Simulation summary

Task: estimate the PET-MAD-S 1.6 (machine-learned potential) result for cubic perovskite SrNbO3 (Pm-3m) (-1% biaxial strain in the (001) plane).
Answer: energy relative to the unstrained cell 3.418 meV/atom and mean in-plane stress, positive in tension -4.244 GPa

Task: estimate the r²SCAN result for ordered Sn1.5Ge1.5N4 (C2) (-0.5% uniaxial strain along [100]).
Answer: hole mass (harmonic mean over directions) 1.532 m_e, energy relative to the unstrained cell 0.237 meV/atom and uniaxial stress, positive in tension -0.890 GPa

Q: What does r2SCAN+D4 give for ordered Ga0.5Al0.5Sb (P3m1)?
A: The bulk modulus is 56 GPa.

Q: What does GGA-PBEsol give for Gd1 Ge2 Y1 (Amm2) (-0.5% biaxial strain in the (100) plane)?
A: The density of states within about 0.2 eV of the Fermi level is 0.576 states/eV per atom, the mean Fermi velocity is 3.980 10⁵ m/s, the spin polarisation near the Fermi level is -12.71 %, the largest spin moment on one atom is 6.999 μB, the energy relative to the unstrained cell is 0.655 meV/atom and the mean in-plane stress, positive in tension is -0.908 GPa.

Task: estimate the PBE0 result for chalcopyrite copper gallium telluride.
Answer: calculated band gap 1.93 eV
In experiments on it, the band gap is 1.24 eV (chalcopyrite, direct).

Task: estimate the GGA-PBE result for CuZr (Cm).
Answer: lattice constant a 6.526 Å, lattice constant b 8.285 Å, lattice constant c 5.369 Å, density 7.308 g/cm³, mean distance to the nearest neighbour 2.654 Å and β of the conventional cell 104.3 °
Measurements on CuZr (amorphous, metallic glass) find a density of 7.33 g/cm³.

Q: What does GGA-PBEsol give for silver sulfide (Ag2S) (Cmcm) (+1.5% uniaxial strain along [100])?
A: The calculated band gap is 0.80 eV.
In the lab, unstrained Ag2S (P21/c) shows a band gap of 1.14 eV.

Task: estimate the GGA-PBEsol result for rock salt aluminum phosphide.
Answer: elastic constant C44 38.24 GPa

Q: What does PET-MAD-S 1.6 (machine-learned potential) give for silver diphosphide (AgP2) (P21/c) (-1% biaxial strain in the (001) plane)?
A: The volume is 18.8 Å³/atom.
In the lab, unstrained AgP2 (P21/c) shows a volume of 18.76 Å³/atom (diffraction).

Task: estimate the SevenNet-0 (machine-learned potential) result for Ni1 Pd1 (R-3m).
Answer: energy of formation 0.07 eV/atom

Task: estimate the GGA-PBE result for rock salt titanium carbide.
Answer: volume 10.2 Å³/atom
In the lab, TiC (Fm-3m) shows a volume of 10.13 Å³/atom (diffraction).

Task: estimate the revTPSS result for rutile tin dioxide (P42/mnm).
Answer: mean electron mass 0.18 m_e
As measured, SnO2 (P42/mnm) has an electron mass of 0.3 m_e (density-of-states).

Q: What does GGA-PBEsol give for scandium niobate (ScNbO4) (Cmmm) (+1.2% biaxial strain in the (010) plane)?
A: The hole mass (harmonic mean over directions) is 2.169 m_e.

Task: estimate the GGA-PBE result for Si2GeSn (P-4m2) (-1.2% biaxial strain in the (001) plane).
Answer: energy relative to the unstrained cell 2.695 meV/atom and mean in-plane stress, positive in tension -1.461 GPa

Task: estimate the GW (G0W0 from PBE) result for zinc-blende GaAs (F-43m).
Answer: calculated smallest direct gap 0.611 eV
Measurements on it find a band gap of 1.35 eV (ZnS type, 298 K).

Task: estimate the MACE-MPA-0+D3(BJ) (machine-learned potential) result for ordered Cd0.5Hg0.5S0.5Te0.25Se0.25 (Pm) (+1.6% uniaxial strain along [001]).
Answer: energy relative to the unstrained cell 0.747 meV/atom and uniaxial stress, positive in tension 0.525 GPa

Task: estimate the GGA-PBEsol result for cubic strontium hafnate.
Answer: bulk modulus 173 GPa

Task: estimate the GGA-PBEsol result for Ba3 O6 Sc2 (I4/mmm).
Answer: hole mass (harmonic mean over directions) 1.369 m_e, shear modulus (Hill average) 47.94 GPa, Young's modulus (Hill average) 124.5 GPa, elastic constant C11 159.3 GPa and elastic constant C12 97.30 GPa

Task: estimate the PET-OMAD-S (machine-learned potential) result for O5 Sb1 Ta1 (Pm).
Answer: lowest optical phonon at the zone centre (negative if imaginary) 61.46 cm⁻¹

Task: estimate the GGA-PBEsol result for 21R-SiC (R3m) (+0.75% uniaxial strain along [1-100]).
Answer: mean transverse strain -0.112 %

Q: What does GGA-PBEsol give for ordered Ta0.5Nb0.5P (C2) (Imm2 order)?
A: The volume is 15.5 Å³/atom.

Task: estimate the GGA-PBEsol result for a sheet of Y2Te2Se.
Answer: electron affinity 4.97 eV

Q: What does PET-OMat-S (machine-learned potential) give for L10 PtPd (-0.75% biaxial strain in the (001) plane) (remark: without LO-TO splitting)?
A: The top optical phonon is 200 cm-1.

Task: estimate the GGA-PBEsol result for ordered PbZr0.5Ti0.5O3 (Pmm2) (+1.5% uniaxial strain along [100], other dimensions held).
Answer: mean distance to the nearest neighbour 2.035 Å, shortest distance from Zr to its first shell of neighbours 1.966 Å and longest distance from Zr to its first shell of neighbours 2.308 Å

Task: estimate the SCAN result for GeSb2Te4 (I-4m2) (remark: doubtful: it includes the strain energy of another functional's geometry).
Answer: energy of formation 0.00 eV/atom
Measurements on GeSb2Te4 (layered tetradymite-like, R-3m) find a formation enthalpy of -79.14 kJ/mol (298 K, silver-saturated, extrapolated from 455-505 K, EMF of galvanic cells).

Q: What does GGA-PBE give for ZrNb3 (Cmmm) (+2.4% biaxial strain in the (001) plane)?
A: The volume is 19.5 Å³/atom.

Task: estimate the r²SCAN result for niobium phosphide (NbP) (P-6m2).
Answer: density of states within about 0.2 eV of the Fermi level 0.218 states/eV per atom and mean Fermi velocity 3.481 10⁵ m/s

Q: What does PBE+D3(BJ) give for Re1 S8 Ta1 W2 (P-6m2) (+2% uniaxial strain along [11-20], other dimensions held)?
A: The mean distance to the nearest neighbour is 2.415 Å, the shortest distance from W to its first shell of neighbours is 2.415 Å and the longest distance from W to its first shell of neighbours is 2.432 Å.

Task: estimate the optB88-vdW result for 2H-WSSe (remark: doubtful: it includes the strain energy of another functional's geometry).
Answer: energy relative to the P-6m2 order with 0% unlike pairs -3.815 meV/atom

Task: estimate the GGA-PBEsol result for Co3Ni3Cd2N2 (Pmmm) (+1.5% uniaxial strain along [100]).
Answer: calculated band gap 0.00 eV

Q: What does GGA-PBEsol give for H4 In1 Rb1 (I-4m2)?
A: The hole mass (harmonic mean over directions) is 0.828 m_e.

Q: What does DFT-LDA give for boron nitride (BN) (P-6m2) (+2% biaxial strain in the (0001) plane, other dimensions held)?
A: The energy relative to the unstrained cell is 23.10 meV/atom and the mean in-plane stress, positive in tension is 20.29 GPa.